crystal; space group; system; lab value; functional; calculated energy band gap [eV]
Cs2SnGeI6; P4/m; -; Cs2SnGeI6 (alloy, R3m): band gap = 1.5 eV (film, optical absorption); HSE06; 1.00
α-germanium(II) telluride; R3m; -; band gap = 0.6 eV (distorted rock salt); PBEsol; 0.49
Te2SiO6; P2_1/c; -; -; PW91; 3.53
CdZnSSe; P3m1; -; Cd0.5Zn0.5S0.5Se0.5 (wurtzite, P63mc): band gap = 2.43 eV (film, 300 K, optical transmission); PBEsol; 0.58
VPt2Se4Te2; C2/m; -; -; rSCAN; 0.00
calcium zinc oxide (CaZn5O6); P-4m2; -; -; HSE06@PBE; 2.66
LaNbO4; Cmmm; -; LaNbO4 (C2/c): optical gap = 4.35 eV (from a fit that allows for excitons, at an unstated temperature, by diffuse reflectance, on a powder); GW (G0W0@PBEsol); 3.39
lead cadmium sulfide (PbCdS2); P3m1; 1 GPa; -; PBE0@PBE; 2.47